With HSE06, we obtain for LaYCN2O2 (P3m1) a calculated smallest direct gap of 5.172 eV.

With PET-MAD-S 1.6 (machine-learned potential), we obtain for La2NTeF (C2/m, monoclinic) (remark: without LO-TO splitting) a highest zone-center phonon frequency of 497 cm-1.

With GGA-PBEsol, we obtain for WPO5 (C2/c, monoclinic) a formation energy of -2.15 eV/atom.

With MACE-MPA-0 (machine-learned potential), we obtain for AlB4NP4 (R3m) a volume of 11.6 Å³/atom.

Calculations on NiPd2Si4 (R-3m, rhombohedral) with r²SCAN yield a density of 6.157 g/cm³, a mean distance to the nearest neighbour of 2.394 Å, a lattice constant a of 3.712 Å, a lattice constant c of 26.02 Å and a mean distance from the Si site to its first shell of neighbours of 2.489 Å.

Experimentally, InS (β, orthorhombic) at ambient pressure has a smallest direct gap of 2.58 eV. With rev-vdW-DF2, we obtain for InS (P63/mmc, hexagonal) (under an applied pressure of 4 GPa) a calculated smallest direct gap of 0.870 eV.

As measured, C8H5NiS5 (P21) at ambient pressure has a volume of 14.36 Å³/atom (293 K, diffraction). With r2SCAN+rVV10, we obtain for C8H5NiS5 (P21) (at 3 GPa) a volume of 11.9 Å³/atom.

Calculations on Mo3ZrS6Te2 (P3m1, trigonal) with rMS-RPBEl (remark: doubtful: it includes the strain energy of another functional's geometry) yield a formation energy of -0.69 eV/atom.

Calculations on HfCdN2 (I41/amd, tetragonal) with GGA-PBEsol yield a shear modulus (Hill average) of 92.38 GPa, a Young's modulus (Hill average) of 238.7 GPa, an elastic constant C11 of 361.0 GPa, an elastic constant C12 of 171.7 GPa and an elastic constant C13 of 138.1 GPa.

Calculations on SnCd2S3 (C2/c, monoclinic) with rev-vdW-DF2 (remark: doubtful: it includes the strain energy of another functional's geometry) yield a formation energy of -0.61 eV/atom.

With vdW-DF-cx, we obtain for PtSnVS6 (Cm, monoclinic) a calculated band gap of 0.00 eV.

Calculations on HfY5N6 (C2/m, monoclinic) (under an applied pressure of 15 GPa) with r²SCAN yield a volume of 13.1 Å³/atom.

With PET-OMat-S (machine-learned potential), we obtain for Fe7TlN2 (P4/mmm) a shear modulus (Hill average) of 50.44 GPa, a Young's modulus (Hill average) of 135.5 GPa, an elastic constant C11 of 228.8 GPa, an elastic constant C12 of 99.99 GPa, an elastic constant C13 of 96.26 GPa and an elastic constant C33 of 253.1 GPa.

Calculations on Cu2Au3 (R-3m, rhombohedral) (using the Pd3Cu2 cell parameters) with WC yield a density of states within about 0.2 eV of the Fermi level of 0.286 states/eV per atom.

With MACE-MPA-0 (machine-learned potential), we obtain for Ni5CrP (P4/mmm, tetragonal) a volume of 11.6 Å³/atom.

Calculations on Sc2FeGa4Sn2 (I4/mmm) (+0.75% biaxial strain in the (001) plane) with GGA-PBEsol yield an energy relative to the unstrained cell of 1.028 meV/atom and a mean in-plane stress, positive in tension of 1.266 GPa.